Computed values

Ge₃Si₂C (No. 156) ((101̄0) in-plane biaxial strain of -1%) was studied in DFT (r2SCAN), where its unit cell dimension c equals 9.021 angstrom, its ρ equals 4.417 g/cm^3, its avg. NN distance rNN equals 2.151 angstrom, its shortest Si nearest-neighbour distance equals 1.881 angstrom, its first-shell Si bond distance (max.) equals 2.380 angstrom and its out-of-plane strain normal to (101̄0) equals 0.595 %. Experiment gives CsAuF6 (R-3) c = 8 Å (powder XRD). Within DFT (r2SCAN), CsAuF6 (R-3) is found to have a unit cell dimension c of 7.973 angstrom, a ρ of 5.175 g/cm^3 and an avg. NN distance rNN of 2.060 angstrom. GeSi3 (P-4m2) (+0.8% uniaxial strain along [100]) was studied in DFT (r2SCAN), where its unit cell dimension c equals 10.94 angstrom, its ρ equals 3.132 g/cm^3, its avg. NN distance rNN equals 2.375 angstrom, its shortest Si nearest-neighbour distance equals 2.361 angstrom, its first-shell Si bond distance (max.) equals 2.401 angstrom and its average lateral strain equals -0.155 %. K₂BeGeCl₆ (No. 146) was studied in hybrid DFT (HSE06) (remark: doubtful: two programs disagree under PBEsol), where its unit cell dimension c equals 22.68 angstrom. In the lab, unstrained TeO2 (paratellurite, P41212) shows a = 4.796, c = 7.626 Å (single crystal). In the lab, unstrained TeO2 (tetragonal, P41212) shows a density of 5.99 g/cm³ (298 K, X-ray density). α-TeO₂ (+1.2% uniaxial strain parallel to [100]) was studied in DFT (r2SCAN), where its unit cell dimension c equals 7.701 angstrom, its ρ equals 5.860 g/cm^3, its avg. NN distance rNN equals 1.884 angstrom, its shortest O nearest-neighbour distance equals 1.884 angstrom, its first-shell O bond distance (max.) equals 2.127 angstrom and its average lateral strain equals -0.570 %. In experiments on SnC2O4 (C2/c), a = 10.35, b = 5.49, c = 8.21 Å (powder X-ray diffraction, on the paper's own axes). SnC₂O₄ (No. 15) was studied in r²SCAN+rVV10 (remark: doubtful), where its unit cell dimension c equals 8.163 angstrom. Experiment gives unstrained Lu2C3N6 (R-3c) a = 6.267, c = 29.367 Å (293 K, diffraction). Lu₂C₃N₆ (No. 167) (+0.8% uniaxial strain parallel to [11̄00]) was studied in DFT (r2SCAN), where its unit cell dimension c equals 29.43 angstrom, its ρ equals 4.658 g/cm^3, its avg. NN distance rNN equals 1.413 angstrom, its shortest N nearest-neighbour distance equals 1.221 angstrom, its first-shell N bond distance (max.) equals 1.222 angstrom and its average lateral strain equals -0.260 %. Within hybrid DFT (HSE06), Cs₄Sn₃PbSb₄ (No. 156) ((101̄0) in-plane biaxial strain of -2.4%) is found to have a unit cell dimension c of 6.893 angstrom, a ρ of 5.369 g/cm^3, an avg. NN distance rNN of 3.194 angstrom, a shortest Pb nearest-neighbour distance of 2.984 angstrom, a first-shell Pb bond distance (max.) of 3.028 angstrom and an out-of-plane strain normal to (101̄0) of 1.928 %. Se₂S (No. 5) ((010) in-plane biaxial strain of +1.2%) was studied in r²SCAN+D3(BJ), where its unit cell dimension c equals 4.865 angstrom, its ρ equals 3.971 g/cm^3, its avg. NN distance rNN equals 2.231 angstrom, its shortest Se nearest-neighbour distance equals 2.231 angstrom, its first-shell Se bond distance (max.) equals 2.388 angstrom and its out-of-plane strain normal to (010) equals -1.510 %. Within DFT (r2SCAN), AgPbBr₃ (No. 6) ((001) in-plane biaxial strain of -1.2%) (remark: doubtful: two programs disagree under PBEsol) is found to have a unit cell dimension c of 7.497 angstrom, an avg. NN distance rNN of 2.811 angstrom, a shortest Br nearest-neighbour distance of 2.658 angstrom, a first-shell Br bond distance (max.) of 3.088 angstrom and an out-of-plane strain normal to (001) of 1.606 %. HfAs₂O₆F₂ (No. 164) was studied in HSE06+D3 (remark: doubtful: two programs disagree under rVV10), where its unit cell dimension c equals 6.097 angstrom. When unstrained AgAlSe2 (chalcopyrite, I-42d) is measured, a = 5.968, c = 10.77 Å (298 K) and the density is 5.07 g/cm³ (X-ray). Within DFT (r2SCAN), chalcopyrite AgAlSe₂ (+1% uniaxial strain parallel to [100]) is found to have a unit cell dimension c of 10.87 angstrom, a ρ of 4.929 g/cm^3, an avg. NN distance rNN of 2.465 angstrom, a shortest Ag nearest-neighbour distance of 2.667 angstrom, a first-shell Ag bond distance (max.) of 2.669 angstrom and an average lateral strain of -0.412 %. HgZn₄SSe₄ (No. 160) ((101̄0) in-plane biaxial strain of -0.5%) was studied in hybrid DFT (HSE06), where its unit cell dimension c equals 49.74 angstrom, its ρ equals 5.716 g/cm^3, its avg. NN distance rNN equals 2.446 angstrom, its shortest Se nearest-neighbour distance equals 2.449 angstrom, its first-shell Se bond distance (max.) equals 2.620 angstrom and its out-of-plane strain normal to (101̄0) equals 0.440 %. Within rVV10, SiSeH₂ (No. 8) (remark: doubtful) is found to have a unit cell dimension c of 7.604 angstrom. KHF (No. 12) was studied in DFT (PBEsol) (remark: doubtful), where its unit cell dimension c equals 7.612 angstrom. Within DFT (r2SCAN), Ta₂TiVSi₄ (No. 25) (remark: doubtful) is found to have a unit cell dimension c of 4.849 angstrom.